sodium niobium oxide (NaNbO₃) (No. 161), (112̄0) slab, 5.4 Å thin film / GGA-PBEsol / theoretical band gap: 3.32 eV; vs observed: NaNbO3 (Pbcm): optical gap = 3.5 eV (at an unstated temperature, by electron energy-loss spectroscopy, on a polycrystal)